First-principles data

[r2SCAN] In5N2PAs2 (space group No. 44): unit-cell parameter a = 3.952 Å, cell length b = 20.18 Å, unit-cell parameter c = 5.506 Å, mass density = 5.923 g/cm³, mean nearest-neighbour (NN) spacing = 2.336 Å, average distance from As to its 4 nearest neighbors = 2.599 Å
[LDA] VIr3 (space group Pm-3m), at 9 GPa (remark: doubtful: differences from other cells or methods may come from unequal k-meshes, smearings or other settings): lowest ω_opt(Γ) (< 0 if imaginary) = 130.7 cm^-1
[PET-OMat-S (machine-learned potential)] SrBaSi (space group No. 131): volume per atom = 40.2 Å3/atom
[rVV10] SnSe (space group P21/m): unit-cell parameter a = 4.404 Å, cell length b = 4.316 Å, unit-cell parameter c = 6.266 Å, mass density = 5.752 g/cm³, mean nearest-neighbour (NN) spacing = 2.808 Å, conventional-cell β = 106.6 deg; vs expt.: SnSe (orthorhombic, Pnma): density 6.18 g/cm³
[LDA] Hf2NbIrO8 (space group Cmm2) (remark: doubtful): electron effective mass = 0.66 m_e
[r2SCAN] Ni7Hg (space group No. 225): net spin moment = 0.55 μB/atom
[r2SCAN+rVV10] ScHfAl (space group No. 129), using the ScHfSn cell parameters: D(E) averaged from about 0.2 eV below to about 0.2 eV above EF = 0.858 states/eV per atom
[SCAN+rVV10] Li7TaO6 (space group No. 146), -2.25% biaxial (11-20) strain at constant perpendicular cell length: calculated Eg = 4.98 eV
[PBEsol+U+SOC] SrPd2Pt2Ag (space group Imm2): D(E) averaged from about 0.2 eV below to about 0.2 eV above EF = 0.583 states/eV per atom
[PBEsol] Nb5Mo3 (space group No. 123): K0 = 218 GPa
[MACE-MPA-0 (machine-learned potential)] Nb5Ga (space group No. 10), uniaxial strain ε = +0.75% along [100] (remark: without LO-TO splitting): top zone-centre optical mode = 226 cm^-1
[LDA] K4Na2AsP (space group No. 187): E_form = -0.38 eV per atom
[LDA] In2PSb (space group R3m), at 3 GPa: volume per atom = 27.7 Å3/atom
[GFN1-xTB (tight binding)] BeSe (space group P42/mnm), -1% uniaxial strain along [001]: volume per atom = 17.8 Å3/atom
[evGW@r2SCAN] Mg3CdS4 (space group No. 65): calculated lowest direct bandgap = 3.402 eV
[PBEsol+D3(BJ)] CsZn4P3 (space group P4/mmm): volume per atom = 19.5 Å3/atom; vs expt.: volume 21.56 Å³/atom (200 K, diffraction)
[r2SCAN+SOC] In4NAs3 (space group No. 156), P = 6 GPa: volume per atom = 23.1 Å3/atom
[r2SCAN+D3(BJ)] CsRb2MgBr5 (space group No. 71), -1.5% biaxial strain parallel to (100): lowest ω_opt(Γ) (< 0 if imaginary) = 38.78 cm^-1, mean clamped-ion dielectric constant = 2.725, static refractive index n(0) averaged over directions = 1.651
[r2SCAN] VFe2Ga (space group No. 225): mass density = 8.498 g/cm³, mean nearest-neighbour (NN) spacing = 2.452 Å, unit-cell parameter a = 5.663 Å, mean distance d_avg of the 8 nearest atoms from the V site = 2.452 Å; vs expt.: a = 5.77 Å
[LDA] Hf2ZrSe6 (space group R-3): calculated Eg = 0.00 eV
[LDA] BSi2As (space group No. 122), +1% biaxial strain parallel to (100): volume per atom = 16.0 Å3/atom
[PET-MAD-S 1.6 (machine-learned potential)] TaZn5 (space group P-62m) (remark: without LO-TO splitting): top zone-centre optical mode = 253 cm^-1
[HISS] chalcopyrite AgAlSe2 (space group I-42d): calculated lowest direct bandgap = 2.787 eV; vs expt.: band gap 2.55 eV (chalcopyrite)
[HSE06] Cd2ZnSeTe2 (space group No. 119), under +2.4% shear between [001] and [100]: lowest ω_opt(Γ) (< 0 if imaginary) = 43.28 cm^-1
[r2SCAN] BaSr2Ca2Mg (space group No. 119): E_form = 0.00 eV per atom
[HSE06+BSE] SnSi3O8 (space group No. 10): refractive index n at 589 nm with electron-hole interaction = 1.844
[EAM (force field)] FeNi7 (space group No. 225): lowest ω_opt(Γ) (< 0 if imaginary) = 127.2 cm^-1
[PET-MAD-S 1.6 (machine-learned potential)] gamma-TiAl (space group P4/mmm), -2% uniaxial strain along [001] (remark: without LO-TO splitting): top zone-centre optical mode = 341 cm^-1
[r2SCAN+D3(BJ)] RbAcSeTe (space group No. 160) (remark: doubtful: it includes the strain energy of another functional's geometry): E_form = -1.94 eV per atom
[rev-vdW-DF2] LuZrPSe (space group No. 160), using the ScZrPSe cell parameters: D(E) averaged from about 0.2 eV below to about 0.2 eV above EF = 0.283 states/eV per atom, average vF = 3.503 10⁵ m/s
[PBEsol] La3CdAl3Ge2 (space group P-62m) (remark: without LO-TO splitting): top zone-centre optical mode = 237 cm^-1
[PET-MAD-S 1.6 (machine-learned potential)] Nb2CSi (space group No. 25): lowest ω_opt(Γ) (< 0 if imaginary) = 121.7 cm^-1